First-principles data

| Crystal | Symmetry | System | Method | V/N [Å³ per atom] | experiment |
|---|---|---|---|---|---|
| ordered GaTe0.25Se0.25S0.5 | Fmm2, no. 42 | -0.5% uniaxial deformation along [001] | r2SCAN meta-GGA | 24.5 | - |
| MoTiN2 | P63/mmc, no. 194 | P = 8 GPa | r2SCAN meta-GGA | 9.6 | - |
| TiZrHfGeO8 | I-4, no. 82 | - | MACE-MPA-0 (machine-learned potential) | 10.9 | - |
| Zn5MgO6 | Cm, no. 8 | - | DFT (PBE) | 12.4 | - |
| GaCuSe2 | P4/mmm, no. 123 | - | DFT (PBEsol) | 17.8 | GaCuSe2 (I-42d): volume = 21.76 Å³/atom (293 K, diffraction) |
| ordered Sn0.5Ge0.25Si0.25O2 | P2/m, no. 10 | -1% equibiaxial strain in (001) | MACE-MPA-0 (machine-learned potential) | 10.6 | - |
| PtVSe4 | P2/m, no. 10 | - | PBE+D3(BJ) | 20.0 | - |
| AgCu5Al2 | Amm2 | - | SevenNet-l3i5 (machine-learned potential) | 13.3 | - |